First-principles data

| Compound | Symmetry | System | Functional | Remark | Result | experimental value |
|---|---|---|---|---|---|---|
| orthorhombic SnAlIrCd | Cmc21 | - | DFT-PBEsol | - | D(E) averaged from about 0.4 eV below to about 0.4 eV above EF 0.334 states/eV per atom; ΔH_mix relative to CdIrSn2 (Cmcm) and CdIrAl2 (Cmcm) -2.543 meV per atom | - |
| cubic ZnScMg2 | F-43m | neutral Sc-on-Mg antisite (next to 4 Mg and 4 Zn), 32-atom cell | r2SCAN+D3(BJ) | - | D(E) averaged from about 0.4 eV below to about 0.4 eV above EF 0.442 states/eV per atom | - |
| tetragonal CoFe8 | I4/mmm | - | DFT-PBEsol | - | D(E) averaged from about 0.4 eV below to about 0.4 eV above EF 0.854 states/eV per atom; near-EF spin polarization 23.52 %; largest local magnetic moment (spin contribution) 2.416 μB | - |
| HfZrTa2Ge2 | I4mm | - | mBEEF | - | D(E) averaged from about 0.4 eV below to about 0.4 eV above EF 0.482 states/eV per atom | - |
| D024 Pt3Zr | - | substitutional Ta on the Zr site (site 2 of 2), 1 in 8 | DFT-PBEsol | - | D(E) averaged from about 0.4 eV below to about 0.4 eV above EF 0.267 states/eV per atom | - |
| cubic Zn2TiHf | Fm-3m | neutral vacancy on the Zn sublattice, 32-atom cell | DFT (r2SCAN) | - | D(E) averaged from about 0.4 eV below to about 0.4 eV above EF 0.682 states/eV per atom | - |
| rhombohedral Ga5Mg6N | R-3c | substitutional Al on the Ga site (10-fold site), 1 in 10 | DFT (r2SCAN) | - | D(E) averaged from about 0.4 eV below to about 0.4 eV above EF 0.257 states/eV per atom | - |
| D019 Fe3Ga | P63/mmc | - | DFT-PBEsol | - | D(E) averaged from about 0.4 eV below to about 0.4 eV above EF 0.828 states/eV per atom; near-EF spin polarization -1.31 %; largest local magnetic moment (spin contribution) 2.166 μB | Fe3Ga (Fm-3m): ordered moment = 2.5 μB (for Fe) |
| hexagonal Zn3Cu2Ca | P6/mmm | - | hybrid DFT (HSE06) | - | D(E) averaged from about 0.4 eV below to about 0.4 eV above EF 0.367 states/eV per atom | - |
| hexagonal Cu3La2Si | P63/mmc | neutral vacancy on the Cu sublattice, 36-atom cell | r2SCAN+SOC | - | D(E) averaged from about 0.4 eV below to about 0.4 eV above EF 0.418 states/eV per atom | - |
| trigonal Ir2HfSc2 | P-3m1 | neutral Hf-on-Ir antisite, 45-atom cell | DFT (r2SCAN) | - | D(E) averaged from about 0.4 eV below to about 0.4 eV above EF 0.604 states/eV per atom | - |
| tetragonal W3Ta5 | P4/mmm | neutral W-on-Ta antisite (site 2 of 3), 32-atom cell | WC | - | D(E) averaged from about 0.4 eV below to about 0.4 eV above EF 0.860 states/eV per atom | - |
| Sr4In2N | I41/amd | Hf substituting for Sr (13-fold site), 1 in 16 | HSE03 | - | D(E) averaged from about 0.4 eV below to about 0.4 eV above EF 0.292 states/eV per atom | - |
| Ti4Nb4Rh | I4/mmm | V substituting for Nb, 1 in 12 | r2SCAN+SOC | - | D(E) averaged from about 0.4 eV below to about 0.4 eV above EF 1.294 states/eV per atom | - |
| rhombohedral Bi3Sc8AsTe4 | R-3m | neutral Bi-on-Te antisite (site 1 of 2), 32-atom cell | BEEF-vdW | - | D(E) averaged from about 0.4 eV below to about 0.4 eV above EF 0.557 states/eV per atom | - |
| orthorhombic BiAg4Sr2Sb3 | C222 | substitutional Ga on the Sb site (4-fold site), 1 in 9 | HSEsol | - | D(E) averaged from about 0.4 eV below to about 0.4 eV above EF 0.238 states/eV per atom | - |
| orthorhombic PbIr2Y5 | Fmmm | neutral vacancy on the Y sublattice (site 2 of 3), 32-atom cell | hybrid DFT (HSE06) | - | D(E) averaged from about 0.4 eV below to about 0.4 eV above EF 0.699 states/eV per atom | - |
| tetragonal NiPd2 | I4/mmm | neutral H interstitial defect, 27-atom cell | DFT (r2SCAN) | doubtful: the cells may be in different spin or electronic states, so their differences needn't come from the stated change | D(E) averaged from about 0.4 eV below to about 0.4 eV above EF 0.822 states/eV per atom; near-EF spin polarization -59.28 %; largest local magnetic moment (spin contribution) 1.142 μB | - |
| orthorhombic AlHf3N | Cmcm | substitutional Ca on the Hf site (14-fold site), 16.7% Ca | DFT-PBEsol | - | D(E) averaged from about 0.4 eV below to about 0.4 eV above EF 0.552 states/eV per atom | - |
| rhombohedral V11Ti2 | R-3m | neutral vacancy on the Ti sublattice, 52-atom cell | HSEsol | - | D(E) averaged from about 0.4 eV below to about 0.4 eV above EF 0.854 states/eV per atom | - |
| trigonal AlYMg | P31m | substitutional Sn on the Al site (next to 3 Mg and 6 Y), 1 in 9 | hybrid DFT (HSE06) | - | D(E) averaged from about 0.4 eV below to about 0.4 eV above EF 0.321 states/eV per atom | - |
| D019 SnFe3 | - | substitutional W on the Fe site, 1 in 18 | WC | - | D(E) averaged from about 0.4 eV below to about 0.4 eV above EF 0.746 states/eV per atom; near-EF spin polarization -16.78 %; M_tot per cell 38.77 μB; largest local magnetic moment (spin contribution) 2.370 μB | - |
| tetragonal Sn2Ru | I4/mcm | - | DFT-PBEsol | - | D(E) averaged from about 0.4 eV below to about 0.4 eV above EF 0.682 states/eV per atom | - |
| ZrAuZn4 | P6/mmm | neutral Zn-on-Zr antisite, 36-atom cell | DFT (r2SCAN) | - | D(E) averaged from about 0.4 eV below to about 0.4 eV above EF 0.331 states/eV per atom | - |